Calculated properties

1. MgZn4O5 in I4/mmm, no. 139, biaxially strained by +0.75% in the (100) plane: DFT-r2SCAN average lattice thermal conductivity at room temperature 9.917 W/m-K, phonon thermal conductivity perpendicular to the c-axis at room temperature 10.71 W/m-K, mean κ_lat of the monoisotopic crystal at room temperature 10.03 W/m-K
2. CaWO4 in I4_1/a, no. 88, sheared by +2.25% between the [001] and [110] axes: DFT-PBEsol low-frequency dielectric constant 12; vs lab value: unstrained CaWO4 (I41/a): static permittivity 10.7 (powder, microwave permittivity measurement)
3. Ti2AgAl3 in Cmmm, no. 65, biaxially strained by -1.5% in the (010) plane: DFT-r2SCAN electronic density of states near the Fermi level (within about 0.2 eV) 0.445 states/eV per atom, E_strain 5.000 meV atom⁻¹, average of the two in-plane principal stresses (tension taken as positive) -3.465 GPa
4. KMg4As3 in R-3m, no. 166, using the KMg4Sb3 cell parameters: DFT-HSE06 mean nearest-neighbor separation 2.823 angstrom, average first-shell bond length around the As site 2.862 angstrom
5. CClF3 in Cmc2_1, no. 36, P = 2 GPa: HSE06+BSE exciton binding energy (lowest direct state) 3.878 eV, energy of the lowest optically active exciton 7.115 eV, refractive index at 589 nm including excitonic effects 1.560
6. RbHS in Cmcm, no. 63, biaxially strained by -2% in the (001) plane: RS-DDH theoretical energy band gap 5.6 eV
7. VCu4 in C2/m: DFT-PBEsol (remark: not the ground state) average nearest-neighbor distance at the 12-coordinate Cu site 2.554 angstrom
8. SrV2O6 in C2/m, no. 12: SCAN0 theoretical lowest direct band-gap energy E_dir 5.513 eV
9. TiNi4Pt in F-43m, no. 216: EAM (force field) volume 12 Å³/atom
10. ZnCd4S3Te2 in P1, no. 1: PBEsol+D3(BJ) (remark: doubtful: it includes the strain energy of another functional's geometry) enthalpy of formation -0.5 eV per atom
11. Sn3C3Pb2 in R3m, no. 160: DFT-HSE06 enthalpy of formation 0.9 eV per atom
12. Mg4S2SeTe in Pm, no. 6: vdW-DF3-opt1 effective mass of electrons 0.22 m_e
13. AlGa3C2O2 in Fmm2, no. 42: SCAN+rVV10 Al2CO–Ga2CO mixing energy (P-4m2 endmembers as reference) -12.31 meV atom⁻¹
14. Al2O3 in R3m, no. 160, +2.4% (10-10) biaxial strain, out-of-plane dimension fixed: DFT-HSE06 mean nearest-neighbor separation 1.879 angstrom, minimum first-shell distance around O 1.752 angstrom, largest O–ligand distance in the first coordination shell 2.028 angstrom
15. Sn2GePb9 in P3m1: r2SCAN+rVV10 volume 38 Å³/atom
16. LiMgRhH6 in F-43m, no. 216: r2SCAN+SOC volume 8 Å³/atom
17. NbLiCu4 in F-43m, on the lattice of NbPdCu4: DFT-r2SCAN electronic density of states near the Fermi level (within about 0.2 eV) 0.638 states/eV per atom, isotropically averaged Drude plasma energy 3.173 eV, mean ρ_0 × λ over crystal directions 14.24 10⁻¹⁶ Ω m²
18. Cd3MoN4 in Pmn2_1, no. 31: HISS effective mass of electrons 1.11 m_e
19. CaLaRh2 in Fm-3m, no. 225: SevenNet-0 (machine-learned potential) speed of sound (longitudinal, polycrystalline) 3.580 km/s, transverse elastic wave velocity in the polycrystal 1.566 km/s, Debye temperature Θ_D from the average sound velocity 188.6 K
20. HfSn2S5Se in Cm, no. 8, under uniaxial strain of -3% in the [001] direction: optB86b-vdW theoretical lowest direct band-gap energy E_dir 0.767 eV
21. K2Cd2SPo2 in C2/m: DFT-PBEsol (remark: doubtful) ε_∞ (isotropic average) 7.335, directionally averaged long-wavelength refractive index 2.708
22. MgAl2O4 in Cmcm, +0.5% uniaxial strain along [001]: r2SCANh theoretical energy band gap 7.0 eV
23. rutile SnO2, under uniaxial strain of +2.4% in the [001] direction: GW (G0W0 from r2SCAN) theoretical energy band gap 2.7 eV; vs lab value: unstrained SnO2 (rutile, P42/mnm): band gap 3.8 eV (powder, UV-vis-NIR diffuse reflectance)
24. Pb2SSe in C2/m, no. 12, biaxially strained by -2% in the (001) plane: HSE12s theoretical energy band gap 0.3 eV; vs lab value: unstrained PbS0.5Se0.5 (alloy, Fm-3m): band gap 0.33 eV (300 K)
25. MoRh6Ga in P4/mmm, no. 123: DFT (LDA) volume 13 Å³/atom
26. Co3Ag2Al in C2/m, no. 12: DFT-PBEsol a-axis length 8.790 angstrom, unit-cell edge length b 2.736 angstrom, unit-cell parameter c 7.129 angstrom, mass density 8.819 g/cm3, mean nearest-neighbor separation 2.505 angstrom, interaxial angle β in the conventional cell 112.9 deg
27. Rh2In3 in P-3m1, no. 164, P = 4 GPa: rMS-RPBEl volume 19 Å³/atom
28. BaSrTiS4 in P21/m: MACE-MPA-0 (machine-learned potential) (remark: without LO-TO splitting) highest-frequency Γ mode without LO–TO splitting 462 cm-1
29. In5P2As3 in Imm2, no. 44: PET-OMat-S+D3(BJ) (machine-learned potential) volume 27 Å³/atom
30. NiIr5 in P-6m2: DFT-HSE06 theoretical energy band gap 0.0 eV
31. Hf2SiN4 in P-3m1: HISS theoretical lowest direct band-gap energy E_dir 0.632 eV
32. Er2BiTe in R-3m, no. 166, P = 4.5 GPa: DFT-r2SCAN net spin moment 1.4 Bohr magnetons per atom